As measured, RbAgO (I4/mmm) has a volume of 23.74 Å³/atom (diffraction).
Q: What does DFT-PBE give for RbAgO (I4/mmm)?
A: The volume per atom is 25.6 Å^3/atom.

Task: estimate the HSEsol result for CdNaSb (Pnma).
Answer: volume per atom 26.3 Å^3/atom

Q: What does DFT-r2SCAN give for As₂CsFeMn (P4₂/mmc)?
A: The volume per atom is 25.6 Å^3/atom.

Task: estimate the r2SCAN+rVV10 result for Ag₂C₆Se₅Sr₄ (P-1).
Answer: volume per atom 20.6 Å^3/atom

Task: estimate the DFT-r2SCAN result for BeCa₂N₄Y₂ (I4/mmm).
Answer: volume per atom 14.4 Å^3/atom

Experimentally, BaMo(PO4)2 (C2/m) has a volume of 14.06 Å³/atom (diffraction).
Q: What does r2SCAN+rVV10 give for BaMo(PO4)2 (C2/m)?
A: The volume per atom is 13.9 Å^3/atom.

Task: estimate the DFT-r2SCAN result for Fe₂Ge₂Se₇ (C2).
Answer: volume per atom 26.3 Å^3/atom

Task: estimate the r2SCAN+rVV10 result for Bi₂La₂Pb₂Pt₃ (P3m1).
Answer: volume per atom 26.8 Å^3/atom

Q: What does r2SCAN+rVV10 give for HgI₃Ti (P-6c2)?
A: The volume per atom is 41.0 Å^3/atom.

Q: What does r2SCAN+rVV10 give for HSSc (P-6m2)?
A: The volume per atom is 12.3 Å^3/atom.

Q: What does DFT-r2SCAN give for Ba₂Cs₇Ni (C2/m) (spin polarization neglected)?
A: The volume per atom is 95.3 Å^3/atom.

Q: What does r2SCAN+rVV10 give for CCl₂O₃Tl₄ (Pmm2)?
A: The volume per atom is 22.3 Å^3/atom.

Experimentally, MnSe (Fm-3m) has a volume of 20.66 Å³/atom (diffraction).
Task: estimate the DFT-r2SCAN result for alpha-MnSe.
Answer: volume per atom 19.9 Å^3/atom

As measured, NaMnO2 (C2/m) has a volume of 10.70 Å³/atom (diffraction).
Task: estimate the DFT-PBE result for NaMnO2 (P21/c).
Answer: volume per atom 11.7 Å^3/atom

Q: What does DFT-PBE give for PbPdY (F-43m)?
A: The volume per atom is 25.5 Å^3/atom.

Q: What does rev-vdW-DF2 give for IRhSe (P3m1)?
A: The volume per atom is 24.0 Å^3/atom.

Q: What does DFT-PBE give for AlMoTi₂ (Fm-3m)?
A: The volume per atom is 16.0 Å^3/atom.

Q: What does DFT-r2SCAN give for Fe₅GaRh₂ (I-4m2)?
A: The volume per atom is 12.7 Å^3/atom.

Task: estimate the DFT-r2SCAN result for KCuCoS2 (I-4m2).
Answer: volume per atom 19.6 Å^3/atom

Task: estimate the DFT-r2SCAN result for VFeCoBe (F-43m).
Answer: volume per atom 10.0 Å^3/atom

Task: estimate the DFT-PBE result for CaCuSn (Pnma) (spin polarization neglected).
Answer: volume per atom 22.5 Å^3/atom

Q: What does DFT-r2SCAN give for As₂NaRh₂ (I4/mmm)?
A: The volume per atom is 19.2 Å^3/atom.

Q: What does DFT-r2SCAN give for RhPtBe2 (Fm-3m)?
A: The volume per atom is 10.8 Å^3/atom.

Task: estimate the DFT-PBE result for LiO₂Ta (P6₃/mmc).
Answer: volume per atom 9.7 Å^3/atom

In experiments on Ga2Gd (P6/mmm), the volume is 21.30 Å³/atom (diffraction).
Q: What does DFT-PBE give for Ga₂Gd (P6/mmm)?
A: The volume per atom is 21.7 Å^3/atom.

Q: What does DFT-r2SCAN give for Cs3Au3As2 (R-3m)?
A: The volume per atom is 33.9 Å^3/atom.

Task: estimate the DFT-r2SCAN result for Cu₃GaSe₄Tl₂ (P4₂/mcm).
Answer: volume per atom 22.1 Å^3/atom

Task: estimate the DFT-r2SCAN result for Cs₃Mo₂O₈Tl (P-3m1).
Answer: volume per atom 22.6 Å^3/atom

Q: What does r2SCAN+U give for CeF₆NaTl₂ (Fm-3m)?
A: The volume per atom is 18.3 Å^3/atom.

Task: estimate the r2SCAN+D3 result for CdHfTeO6 (R3).
Answer: volume per atom 12.7 Å^3/atom

Task: estimate the DFT-PBE result for Ba₄Bi₂O (I4/mmm).
Answer: volume per atom 38.0 Å^3/atom

Task: estimate the DFT-r2SCAN result for CrLiTe₂ (P-3m1).
Answer: volume per atom 23.5 Å^3/atom